Computed values

formula & symmetry & system & functional & remark & result & measured \\
\hline
LuLaIr6B4 & P6/mmm & - & PET-OMAD-S (machine-learned potential) & - & enthalpy of formation -0.6 eV/atom & - \\
AlGaO3 & Pnma & - & GGA-PBE & - & calculated direct gap E_g,dir 2.451 eV & AlGaO3 (alloy, R-3c): band gap 6.45 eV (film, XPS energy-loss onset) \\
W2Se3Te & - & sheet, +3.2% biaxial strain in its plane & WC & - & m_e* 0.30 m_e & - \\
MgZnSeTe & R3m & - & GGA-PBEsol & - & volume per atom 27 Å³ per atom & - \\
In3Ga5Te3Se5 & P3m1 & - & LDA & doubtful: it includes the strain energy of another functional's geometry & enthalpy of formation -0.4 eV/atom & - \\
rock-salt ScN & Fm-3m & - & PET-OMat-S (machine-learned potential) & - & polycrystalline shear modulus in the Voigt-Reuss-Hill approximation 151.8 GPa; aggregate Young's modulus Y (VRH) 361.8 GPa; elastic stiffness c11 377.6 GPa; elastic stiffness c12 104.8 GPa; elastic stiffness c44 163.0 GPa; ν_VRH 0.192 & - \\
MoReS4 & - & atomically thin sheet & r²SCAN & - & workfunction 4.7 eV & - \\
MnFeCo3Ni3 & P-4m2 & +1.2% (001) biaxial strain & GGA-PBEsol & - & (001) out-of-plane strain -1.409 % & - \\
ordered GaP0.75As0.25 & R3m & - & SevenNet-0 (machine-learned potential) & - & volume per atom 21 Å³ per atom & - \\
AgSbTeSe & R3m & - & RPBE & doubtful & density of states N(E) averaged over approximately E_F ± 0.2 eV 0.107 states/eV per atom & - \\
ordered CdSe0.8Te0.2 & I-4m2 & - & GGA-PBEsol & - & m_e* 0.04 m_e & - \\
SiO2 & Imma & +0.8% biaxial strain in the (100) plane & r²SCAN & - & calculated band-gap energy 6.2 eV & unstrained SiO2 (quartz, P3121): band gap 9.0 eV (approximate) \\